Sn2SiGeS4Se4 (space group C2)
functional: DFT (LDA)
computed band gap Eg: 1.46 eV

wurtzite CdS (space group P63mc), (11-20) face, d_slab = 8.3 Å
functional: DFT-PBEsol
conduction band minimum below the vacuum level: 4.26 eV
experiment: CdS (P63mc): electron affinity 4.8 eV (single crystal, photoemission)

A15 SiV3 (space group Pm-3n), neutral Si monovacancy (v_Si), 32-atom supercell, Si-rich conditions
functional: DFT-PBE
formation energy: 4.91 eV

MoS4Zr (space group Pmma), neutral S-on-Mo antisite defect (S_Mo), 24-site supercell
functional: PBE+D3(BJ)
average nearest-neighbor outward relaxation at the defect site: 0.112 Å
largest atomic shift in the host crystal: 0.304 Å

Bi2BrCd2ClO4 (space group Pm)
functional: r2SCAN+D3(BJ)-ATM
ΔEf: -1.38 eV/atom

Hf3S8Zr (space group P2/m), sheet, 1-layer
functional: rev-vdW-DF2
valence band maximum below the vacuum level: 6.59 eV

Co5O8Zn (space group F-43m)
functional: MACE-MPA-0 (machine-learned potential)
volume per atom: 10.0 Å³/atom

wurtzite TeZn, (10-10) face, d_slab = 3.7 Å
functional: HSE06@PBE
valence band maximum below the vacuum level: 5.85 eV
experiment: TeZn (phase not stated): ionisation energy 5.76 eV (photothreshold)

ZrTaC2 (space group P4/mmm), (110) surface, 4.6 Å film
functional: DFT-PBE
N(E) within ~0.2 eV of EF: 0.309 states/eV per atom

WC-type CTa (space group P-6m2)
functional: PET-OMat-S (machine-learned potential)
ΔEf: -0.23 eV/atom
experiment: CTa (Fm-3m): formation enthalpy -146.5 kJ/mol (298 K)

Hf2SnS6 (space group C2/m), sheet, 1 layer
functional: PBE+D3(BJ)
valence band maximum below the vacuum level: 6.52 eV

PtSiTi (space group Pnma)
functional: PW91
remark: doubtful: it includes the strain energy of another functional's geometry
ΔEf: -1.00 eV/atom

AlIn3P4 (space group P-43m), neutral Al-on-P antisite defect (Al_P), 32-site supercell
functional: DFT-PBE
average nearest-neighbor outward relaxation at the defect site: 0.093 Å
largest atomic shift in the host crystal: 0.207 Å

C5Hf5NZr (space group Cm)
functional: DFT-PBEsol
N(E) within ~0.4 eV of EF: 0.155 states/eV per atom
mixing energy relative to ZrHf5N6 and ZrHf5C6 in the C2/m structure: -34.48 meV/atom

Y3Pd4 (space group R-3)
functional: optB88-vdW
N(E) within ~0.4 eV of EF: 0.524 states/eV per atom

WMoS2Se2 (space group P-6m2), As substituting for Se, 1 in 8
functional: r2SCAN+D3(BJ)
a-axis lattice constant: 3.236 Å
lattice parameter c: 12.64 Å
mean dopant-site bond length (CN = 3): 2.533 Å
ΔV_atom/V_atom: -0.233 %

chalcopyrite AlCuTe2, (1 1 0) face, d_slab = 10.8 Å
functional: DFT-PBE
computed minimum vertical band gap: 1.294 eV
experiment: bulk AlCuTe2 (chalcopyrite, I-42d): band gap 2.06 eV (300 K)

GeSi3Ti2 (space group C2), neutral Si monovacancy (V_Si) (next to 5 Si and 5 Ti), 36-site supercell
functional: DFT (r2SCAN)
N(E) within ~0.4 eV of EF: 0.422 states/eV per atom

AlGaO3 (space group Pm)
functional: DFT-PBEsol
ΔEf: -2.46 eV/atom

B2CoFe3 (space group Fmm2), (1 1 0) face, d_slab = 8.8 Å
functional: DFT (LDA)
surface energy per unit area: 3.42 J/m^2

Ca2SbCl (space group P3m1), (11-20) surface, 6.9 Å film
functional: DFT-PBEsol
conduction band minimum below the vacuum level: 2.88 eV

C2GeSi2Sn (space group I-4m2), (1 0 0) face, d_slab = 5.2 Å
functional: DFT-PBEsol
vacuum work function: 4.99 eV

Al2GaP2As (space group P3m1), (11-20) surface, 7.8 Å film
functional: HSE06@PBE
computed minimum vertical band gap: 2.230 eV

NbSi4Ti (space group Amm2), (0 1 0) face, d_slab = 3.5 Å
functional: MACE-MPA-0 (machine-learned potential)
surface energy per unit area: 1.96 J/m^2